Ag6GeCrS8 (Pm), +1% biaxial strain in the (010) plane by PBEsol => mean atomic volume 21.2 Å^3/atom
tetragonal Hf₂LuO₈Ta (I4̄) by PBEsol => mean atomic volume 11.2 Å^3/atom
FeMnCdPb (P4mm), at 4.5 GPa by MACE-MPA-0 (machine-learned potential) => mean atomic volume 17.4 Å^3/atom
rhombohedral Al₂LaLuO₆ (R32), uniaxial [0001] strain of -1% by PBEsol => mean atomic volume 10.3 Å^3/atom
HfTiS4 (P-3m1) by SevenNet-l3i5+D3(BJ) (machine-learned potential) => mean atomic volume 19.9 Å^3/atom
rock-salt PY by PBEsol => mean atomic volume 22.0 Å^3/atom [experiment: volume = 22.69 Å³/atom (diffraction)]
Cs2TaNbO6 (P4/mmm) by AM05 => mean atomic volume 13.8 Å^3/atom
hexagonal S₂SnTe₂Zr (P6̄m2) by rVV10 => mean atomic volume 27.1 Å^3/atom